DFT results

Q: What does PBEsol give for the (001) YbAuIn2 surface (space group No. 63) (15.0-Å-thick slab) (remark: doubtful)?
A: The density of states within about 0.2 eV of the Fermi level is 1.619 states/eV per atom.

Q: What does r²SCAN+D3(BJ) give for the (101) surface of IrO2 (space group P42/mnm) (7.7 Å film)?
A: The density of states within about 0.2 eV of the Fermi level is 0.505 states/eV per atom.

Q: What does HSE06 give for neutral interstitial Mo (Mo_i) in MoPt2Si3 (space group No. 26) (24 atoms per supercell)?
A: The density of states within about 0.4 eV of the Fermi level is 0.200 states/eV per atom.

Q: What does PET-OMat-S (machine-learned potential) give for PtNi3Al4 (space group I4/mmm)?
A: The bulk modulus is 164 GPa.

Q: What does HSE06 give for Ta3V8Au (space group No. 156)?
A: The density of states within about 0.4 eV of the Fermi level is 0.682 states/eV per atom.

Q: What does r²SCAN give for Sr6Te4SSe (space group No. 12) (remark: doubtful)?
A: The mean electron effective mass is 0.39 electron masses.

Task: estimate the r²SCAN result for Na2AgAsS4 (space group No. 82).
Answer: mean electron effective mass 1.15 electron masses

Q: What does HSE06 give for Nb substituting for Ta in Ti3Ta2C4 (space group C2/m) (1 in 6) (remark: doubtful: it includes the strain energy of another functional's geometry)?
A: The substitution energy is 0.1 eV.

Task: estimate the r²SCAN result for a neutral missing N atom (VN) in Zr5C3N2 (space group No. 166) (40 atoms per supercell).
Answer: mean outward shift of the defect site's first shell of neighbours 0.051 Å and largest shift of a host atom 0.055 Å

Task: estimate the WC result for the (001) AlSiP3 surface (space group No. 62) (6.1-Å-thick slab).
Answer: electron affinity 3.8 eV

Q: What does PBEsol give for the (110) CdSn3Se4 surface (space group No. 123) (14.7-Å-thick slab)?
A: The surface energy is 0.2 J/m².

Task: estimate the PBEsol result for MoCoNi (space group No. 156).
Answer: formation energy 0.2 eV per atom

Task: estimate the HLE17 result for the (001) surface of CsBH4 (space group F-43m) (10.8 Å film).
Answer: electron affinity 1.0 eV

Task: estimate the PBEsol result for a Ru atom occupying a Fe lattice site (RuFe) (next to 3 Fe and 5 Si) in Fe11Si5 (space group No. 221) (on 1 of 22 sublattice sites).
Answer: substitution energy 0.2 eV

Q: What does MS-PBEl give for the (100) HfIr2In surface (space group No. 139) (4.3-Å-thick slab) (remark: doubtful: it includes the strain energy of another functional's geometry)?
A: The surface energy is 2.0 J/m².

Q: What does r²SCAN give for a (111)-oriented slab of Ti3Te (ca. 7 Å thick)?
A: The density of states within about 0.2 eV of the Fermi level is 1.387 states/eV per atom.

Task: estimate the PBEsol result for YTe2 (space group P4/nmm).
Answer: formation energy -1.2 eV per atom

Task: estimate the r²SCAN result for a neutral missing Pt atom (VPt) in Fe3PtPdNi7 (space group No. 25) (48-atom simulation cell, with respect to the elemental phases).
Answer: formation energy 2.3 eV

Task: estimate the PBEsol result for the (010) Hf3Ti2In surface (space group No. 65) (13.2-Å-thick slab).
Answer: work function 4.1 eV

Q: What does MACE-MPA-0 (machine-learned potential) give for a vanadium atom occupying a Ga lattice site in D019 Mn3Ga (space group No. 194) (on 1 of 6 sublattice sites) (remark: not the ground state)?
A: The substitution energy is 0.3 eV.

Task: estimate the r²SCAN result for the (11-20) WC-type ZrSe surface (space group No. 187) (15.9-Å-thick slab).
Answer: electron affinity 3.3 eV

Task: estimate the MS-B86bl result for a W atom occupying a Sc lattice site (WSc) (14-fold site) in Sc4PtCu2Ga (space group No. 166) (on 1 of 16 sublattice sites) (remark: doubtful: it includes the strain energy of another functional's geometry).
Answer: substitution energy 2.8 eV

Task: estimate the HSE12 result for the (010) surface of SrHN (space group Pnma) (5.8 Å film).
Answer: ionization potential 3.3 eV

Task: estimate the LDA result for the (110) VPd2Cu surface (space group No. 123) (9.6-Å-thick slab).
Answer: work function 5.0 eV

Q: What does HISS+SOC give for the (10-10) KRhSe2 surface (space group No. 164) (9.9-Å-thick slab)?
A: The calculated band gap is 1.6 eV.

Task: estimate the PBEsol result for a W atom occupying a Hf lattice site (WHf) (14-fold site) in Hf4NiGe4 (space group No. 12) (on 1 of 12 sublattice sites).
Answer: density of states within about 0.4 eV of the Fermi level 0.420 states/eV per atom

Q: What does PET-OMAD-S (machine-learned potential) give for the (110) surface of Sc2ZrPd3 (space group P4/mmm) (6.8 Å film)?
A: The surface energy is 1.3 J/m².

Q: What does HSE06 give for the (100) ScPd7As2 surface (space group No. 139) (6.0-Å-thick slab)?
A: The work function is 4.3 eV.

When NbNi3 (Pmmn) is measured, the volume is 12.44 Å³/atom (diffraction).
Task: estimate the PBEsol result for δ-NbNi3.
Answer: volume 12 Å³ per atom

Q: What does vdW-DF2 give for a neutral missing Pd atom (VPd) (13-fold site) in Pd8Si2S (space group No. 2) (33-atom simulation cell, with respect to the elemental phases) (remark: doubtful: it includes the strain energy of another functional's geometry)?
A: The formation energy is -0.5 eV.

Q: What does HSE06 give for the (10-10) Cs2SrMnBr6 surface (space group No. 164) (20.0-Å-thick slab)?
A: The mean distance to the nearest neighbour is 2.950 Å, the distance between the film's outermost nuclei is 18.15 Å and the shortest distance between two atoms is 2.698 Å.

Task: estimate the PBEsol result for the (100) Ti2Ag surface (space group No. 139) (7.3-Å-thick slab).
Answer: density of states within about 0.2 eV of the Fermi level 1.403 states/eV per atom